First-principles data

1. TeSeO$_4$ (Pbam): the Bethe-Salpeter equation (on r2SCAN's bands) BSE binding energy of the lowest singlet exciton 0.518 eV, splitting between the lowest singlet and the lowest bright exciton 0.000 meV, energy difference ΔE between the first non-dark singlet state and the lowest singlet state 0.000 meV, total oscillator strength per unit volume of the lowest-energy bright exciton 1.61 per nm³, lowest bright exciton oscillator strength for optimally polarised light 4.8 per nm³, exciton singlet–triplet splitting 437.2 meV
2. Ni$_2$Be (I4/mmm): r²SCAN crystallographic density D$_x$ 7.57 g/cm^3, formation energy ΔE$_{cp}$ relative to the most competing phases 30 meV atom⁻¹, atomisation energy per atom 4.65 eV atom⁻¹, D(E$_F$) 0.52 per eV per atom
3. InMo3Se6 (Amm2): r²SCAN crystallographic density D$_x$ 5.67 g/cm^3, formation energy ΔE$_{cp}$ relative to the most competing phases 109 meV atom⁻¹, atomisation energy per atom 4.03 eV atom⁻¹, D(E$_F$) 0.49 per eV per atom
4. Pd$_6$Ag$_5$Zn (P2/m): r²SCAN formation energy per atom -0.17 eV atom⁻¹
5. HfTi2Nb4Mo (R-3m): GGA-PBEsol formation energy per atom 0.00 eV atom⁻¹
6. scheelite-type calcium wolframate: r2SCAN0 volume 12.8 Å³/atom [measured: volume = 13.03 Å³/atom (diffraction)]
7. ZnGa$_2$GeAs$_4$ (I-42m), temperature: 300: Boltzmann equation in PET-MAD, on a structure that the potential relaxed and DFT didn't relative coherence contribution to the lattice thermal conductivity at room temperature (BTE, machine-learned potential) 0.97 %, relative contribution of four-phonon processes to the scattering of heat-carrying modes at room temperature, from the Boltzmann transport equation with a machine-learned potential 9.2 %, phonon MFP at 50% of cumulative κ$_L$ at room temperature from the Boltzmann transport equation with an MLIP 191.1 nm, MLIP lattice thermal conductivity in the a direction at room temperature from the phonon BTE 25.68 W/(m·K), lattice contribution to the thermal conductivity along b at room temperature (Boltzmann transport, ML interatomic potential) 25.68 W/(m·K), c-axis lattice thermal conductivity at room temperature from the Boltzmann transport equation with a machine-learned potential 25.60 W/(m·K)
8. MgZn$_2$O$_3$ (Cmc2$_1$), temperature: 300: Boltzmann equation in r2SCAN orientation-averaged phonon thermal conductivity at room temperature from r²SCAN Boltzmann transport calculations 26.18 W/(m·K), minimum over directions of the r2SCAN lattice thermal conductivity (LTC) at room temperature 24.0 W/(m·K), highest-to-lowest directional ratio of lattice thermal conductivity κ$_l$ at room temperature obtained by solving the BTE with r2SCAN force constants 1.24, average phonon linewidth-to-frequency ratio at room temperature from the Boltzmann transport equation with r2SCAN 0.95 %, fractional contribution of intermode tunnelling to κ$_{ph}$ at room temperature from the phonon Boltzmann equation in r2SCAN 0.82 %